Calculated properties

With Boltzmann equation in r2SCAN, we obtain for lithium carbide (Immm) a fractional contribution of intermode tunnelling to κ_ph at T = 300 K from the phonon Boltzmann equation in r2SCAN of 5.07 %, a ratio of maximum to minimum directional lattice thermal conductivity at 300 K from the Boltzmann transport equation with the r2SCAN functional of 1.66, a minimum principal component of κ_ph(300 K) from the BTE at the r²SCAN level of 7.00 W/m-K, a mean phonon Γ/ω at 300 K (r2SCAN BTE) of 6.07 %, a directionally averaged lattice thermal conductivity κ_L at 300 K from the r2SCAN phonon BTE of 8.64 W/m-K and a r²SCAN κ_l,avg at T = 300 K and grain size d = 20 nm of 4.99 W/m-K.

With Boltzmann equation in r2SCAN, we obtain for GaLa3O6 (Cmc2_1) a fractional contribution of intermode tunnelling to κ_ph at T = 300 K from the phonon Boltzmann equation in r2SCAN of 11.48 %, a ratio of maximum to minimum directional lattice thermal conductivity at 300 K from the Boltzmann transport equation with the r2SCAN functional of 1.64, a minimum principal component of κ_ph(300 K) from the BTE at the r²SCAN level of 2.54 W/m-K, a mean phonon Γ/ω at 300 K (r2SCAN BTE) of 2.57 % and an average lattice thermal conductivity at 300 K (r2SCAN) of 3.23 W/m-K.

Calculations on ordered Mg0.25Zn0.75O (Cm) with Boltzmann equation in r2SCAN yield a fractional contribution of intermode tunnelling to κ_ph at T = 300 K from the phonon Boltzmann equation in r2SCAN of 1.00 %, a maximum-to-minimum directional phonon thermal conductivity ratio at 300 K from the r²SCAN functional of 1.22, a minimum over directions of the r2SCAN lattice thermal conductivity (LTC) at 300 K of 26.29 W/m-K, a r2SCAN average phonon linewidth-to-frequency ratio at 300 K of 0.9 % and a directionally averaged lattice thermal conductivity κ_L at 300 K from the r2SCAN phonon BTE of 28.29 W/m-K.

With Boltzmann equation in r2SCAN+rVV10, we obtain for Ga2SeSi (I-42d) a fractional contribution of intermode tunnelling to κ_ph at T = 300 K from the phonon Boltzmann equation in r2SCAN of 1.06 %, a ratio of maximum to minimum directional lattice thermal conductivity at 300 K from the Boltzmann transport equation with the r2SCAN functional of 1.13, a vdW-corrected r2SCAN phonon thermal conductivity κ_ph in the direction of poorest heat conduction at 300 K of 11.51 W/m-K, a mean phonon Γ/ω at 300 K (r2SCAN BTE) of 0.78 % and a directionally averaged lattice thermal conductivity κ_L at 300 K from the r2SCAN phonon BTE of 12.50 W/m-K.

With Boltzmann equation in r2SCAN, we obtain for wolframite-type scandium tantalate (P2/c) a fractional contribution of intermode tunnelling to κ_ph at T = 300 K from the phonon Boltzmann equation in r2SCAN of 4.09 %, a ratio of maximum to minimum directional lattice thermal conductivity at 300 K from the Boltzmann transport equation with the r2SCAN functional of 1.76, a minimum principal component of κ_ph(300 K) from the BTE at the r²SCAN level of 6.75 W/m-K, a mean phonon Γ/ω at 300 K (r2SCAN BTE) of 1.58 % and an average lattice thermal conductivity at 300 K (r2SCAN) of 9.45 W/m-K.

Calculations on BeCdGe2As4 (I-42m) with Boltzmann equation in r2SCAN+rVV10 yield a fractional contribution of intermode tunnelling to κ_ph at T = 300 K from the phonon Boltzmann equation in r2SCAN of 0.45 % and a r2SCAN+vdW average phonon linewidth-to-frequency ratio at 300 K of 0.5 %.

With Boltzmann equation in r2SCAN, we obtain for tetragonal cuprous sulfide a fractional contribution of intermode tunnelling to κ_ph at T = 300 K from the phonon Boltzmann equation in r2SCAN of 20.67 %, a ratio of maximum to minimum directional lattice thermal conductivity at 300 K from the Boltzmann transport equation with the r2SCAN functional of 1.34, a minimum principal component of κ_ph(300 K) from the BTE at the r²SCAN level of 0.89 W/m-K, a mean phonon Γ/ω at 300 K (r2SCAN BTE) of 6.34 % and a directionally averaged lattice thermal conductivity κ_L at 300 K from the r2SCAN phonon BTE of 1.09 W/m-K. When Cu2S (phase not stated) is measured, the thermal conductivity is 0.00418 W/(cm K) (293.2 K).

Calculations on BeSnSb2 (I-42d) with Boltzmann equation in r2SCAN+rVV10 yield a fractional contribution of intermode tunnelling to κ_ph at T = 300 K from the phonon Boltzmann equation in r2SCAN of 0.41 %, a ratio of maximum to minimum directional lattice thermal conductivity at 300 K from the Boltzmann transport equation with the r2SCAN functional of 1.14, a minimum principal component of κ_ph(300 K) from the BTE at the r²SCAN level of 18.42 W/m-K, a mean phonon Γ/ω at 300 K (r2SCAN BTE) of 0.46 %, a directionally averaged lattice thermal conductivity κ_L at 300 K from the r2SCAN phonon BTE of 20.13 W/m-K and an average lattice thermal conductivity at 300 K for a grain size of 20 nm (r2SCAN+rVV10) of 2.57 W/m-K.

With Boltzmann equation in r2SCAN+rVV10, we obtain for olivine-type GeMg2S4 a fractional contribution of intermode tunnelling to κ_ph at T = 300 K from the phonon Boltzmann equation in r2SCAN of 7.24 %, a ratio of maximum to minimum directional lattice thermal conductivity at 300 K from the Boltzmann transport equation with the r2SCAN functional of 1.84, a minimum principal component of κ_ph(300 K) from the BTE at the r²SCAN level of 3.41 W/m-K, a mean phonon Γ/ω at 300 K (r2SCAN BTE) of 1.59 % and a r²SCAN+rVV10 κ_l,avg at T = 300 K of 4.8 W/m-K.

Calculations on Al11NO15 (P1) with Boltzmann equation in r2SCAN yield a fractional contribution of intermode tunnelling to κ_ph at T = 300 K from the phonon Boltzmann equation in r2SCAN of 2.63 %, a ratio of maximum to minimum directional lattice thermal conductivity at 300 K from the Boltzmann transport equation with the r2SCAN functional of 1.16, a minimum principal component of κ_ph(300 K) from the BTE at the r²SCAN level of 26.07 W/m-K, a mean phonon Γ/ω at 300 K (r2SCAN BTE) of 0.72 % and an average lattice thermal conductivity at 300 K (r2SCAN) of 28.5 W/m-K.

Calculations on AlCu2InSe4 (I-4) with Boltzmann equation in r2SCAN yield a fractional contribution of intermode tunnelling to κ_ph at T = 300 K from the phonon Boltzmann equation in r2SCAN of 2.14 %, a ratio of maximum to minimum directional lattice thermal conductivity at 300 K from the Boltzmann transport equation with the r2SCAN functional of 1.04, a minimum principal component of κ_ph(300 K) from the BTE at the r²SCAN level of 5.07 W/m-K, a mean phonon Γ/ω at 300 K (r2SCAN BTE) of 2.41 % and a directionally averaged lattice thermal conductivity κ_L at 300 K from the r2SCAN phonon BTE of 5.14 W/m-K.

With Boltzmann equation in r2SCAN, we obtain for LaN2P (C2/c) a fractional contribution of intermode tunnelling to κ_ph at T = 300 K from the phonon Boltzmann equation in r2SCAN of 3.60 %, a ratio of maximum to minimum directional lattice thermal conductivity at 300 K from the Boltzmann transport equation with the r2SCAN functional of 1.50, a minimum principal component of κ_ph(300 K) from the BTE at the r²SCAN level of 4.14 W/m-K, a mean phonon Γ/ω at 300 K (r2SCAN BTE) of 2.37 % and a directionally averaged lattice thermal conductivity κ_L at 300 K from the r2SCAN phonon BTE of 4.85 W/m-K.

With Boltzmann equation in r2SCAN+rVV10, we obtain for Al4GeSb2Te (I-42m) a fractional contribution of intermode tunnelling to κ_ph at T = 300 K from the phonon Boltzmann equation in r2SCAN of 0.32 %, a ratio of maximum to minimum directional lattice thermal conductivity at 300 K from the Boltzmann transport equation with the r2SCAN functional of 1.07, a minimum principal component of κ_ph(300 K) from the BTE at the r²SCAN level of 27.05 W/m-K, a mean phonon Γ/ω at 300 K (r2SCAN BTE) of 0.49 % and a directionally averaged lattice thermal conductivity κ_L at 300 K from the r2SCAN phonon BTE of 28.22 W/m-K.

With Boltzmann equation in r2SCAN, we obtain for LaO6SbSr2 (P2_1/c) a fractional contribution of intermode tunnelling to κ_ph at T = 300 K from the phonon Boltzmann equation in r2SCAN of 17.88 %, a maximum-to-minimum directional phonon thermal conductivity ratio at 300 K from the r²SCAN functional of 1.19, a minimum over directions of the r2SCAN lattice thermal conductivity (LTC) at 300 K of 2.13 W/m-K, a r2SCAN average phonon linewidth-to-frequency ratio at 300 K of 3.3 % and a directionally averaged lattice thermal conductivity κ_L at 300 K from the r2SCAN phonon BTE of 2.29 W/m-K.

Calculations on half-Heusler FeSbTa (F-43m) with Boltzmann equation in r2SCAN yield a fractional contribution of intermode tunnelling to κ_ph at T = 300 K from the phonon Boltzmann equation in r2SCAN of 0.25 %, a ratio of maximum to minimum directional lattice thermal conductivity at 300 K from the Boltzmann transport equation with the r2SCAN functional of 1.00, a minimum principal component of κ_ph(300 K) from the BTE at the r²SCAN level of 31.01 W/m-K, a mean phonon Γ/ω at 300 K (r2SCAN BTE) of 0.40 % and a directionally averaged lattice thermal conductivity κ_L at 300 K from the r2SCAN phonon BTE of 31.01 W/m-K. When FeSbTa (F-43m) is measured, the thermal conductivity is 8.8 W/(m K) (polycrystal, 295 K, laser flash).

Calculations on yttrium sesquitelluride (Fddd) with Boltzmann equation in r2SCAN+rVV10 yield a fractional contribution of intermode tunnelling to κ_ph at T = 300 K from the phonon Boltzmann equation in r2SCAN of 6.12 %, a ratio of maximum to minimum directional lattice thermal conductivity at 300 K from the Boltzmann transport equation with the r2SCAN functional of 1.13, a minimum principal component of κ_ph(300 K) from the BTE at the r²SCAN level of 2.76 W/m-K, a mean phonon Γ/ω at 300 K (r2SCAN BTE) of 0.98 % and a directionally averaged lattice thermal conductivity κ_L at 300 K from the r2SCAN phonon BTE of 2.90 W/m-K.